Compound; Space group; System; Theory; Remark; Result; experiment
ZrS; P63/mmc; -; HSE06; -; "D(E) averaged from about 0.2 eV below to about 0.2 eV above EF 0.258 states/eV per atom; avg. Fermi velocity vF 5.688 10⁵ m/s; energy per atom referenced to the P4/nmm structure -118.5 meV atom⁻¹"; -
molybdenum germanide Mo3Ge; Pm-3m, no. 221; -; HSE06; -; "D(E) averaged from about 0.2 eV below to about 0.2 eV above EF 0.519 states/eV per atom; avg. Fermi velocity vF 6.302 10⁵ m/s"; -
ordered Mg0.6Cd0.4S; R3m, no. 160; -; r2SCAN+rVV10; -; "crystal density 3.719 g/cc; avg. NN distance rNN 2.483 angstrom; lattice constant a 3.822 angstrom; lattice parameter c 48.50 angstrom; mean bond length between the Mg site and its 3 nearest neighbours 2.486 angstrom"; -
hafnium zirconium titanium selenide HfZrTi2Se8; -; 2D slab; N12-SX; -; ionization potential (IP) 5.64 eV; -
Al3Cu2NiHfSc2; Imm2, no. 44; -; r2SCAN; -; E_f -0.55 eV/atom; -
Sr2OSe; P4/nmm; -; HSE06; -; E_f -2.46 eV/atom; -
nickel lead hydride NiPbH6; R-3m, no. 166; (10-10) biaxial strain, ε = -1.2%; HSE06; -; V/N 9.0 Å³/atom; -
CaMn2Sb2; P-3m1; -; r2SCAN; "not the ground state; doubtful: it relaxed to a cell whose proportions differ from the given one's by over 8%"; "D(E) averaged from about 0.2 eV below to about 0.2 eV above EF 0.323 states/eV per atom; spin polarization near the Fermi level -62.06 %; largest atomic spin magnetic moment 4.383 μB"; ordered moment 2.8 μB (trigonal CaAl2Si2-type, for Mn, neutron diffraction)
copper bismuth oxide Cu2Bi2O7; C2/m, no. 12; -; PBEsol; -; V/N 14.6 Å³/atom; -
magnesium molybdenum oxide Mg3MoO6; C2/m, no. 12; -; r2SCAN; -; E_f -2.62 eV/atom; -
intermetallic HfCuPb; P63/mmc, no. 194; -; r2SCAN+rVV10; doubtful; D(E) averaged from about 0.2 eV below to about 0.2 eV above EF 0.332 states/eV per atom; -
cubic perovskite BaLiH3; -; -; PBEsol+D3(BJ); -; V/N 11.7 Å³/atom; -
Cs2Na2HfSe4; C222; -; vdW-DF3-opt1; doubtful: it includes the strain energy of another functional's geometry; E_f -1.28 eV/atom; -
In3B5N6As2; Pmm2, no. 25; -; rev-vdW-DF2; -; calculated VBM–CBM gap 0.00 eV; -
yttrium titanium boride YTi2B2; I4/mmm, no. 139; using the LaTi2B2 cell parameters; HSE06; -; calculated VBM–CBM gap 0.00 eV; -
potassium tantalum bromide K2TaBr6; Fm-3m, no. 225; +1.5% biaxial (001) strain at constant perpendicular cell length; MS2; -; D(E) averaged from about 0.2 eV below to about 0.2 eV above EF 1.042 states/eV per atom; -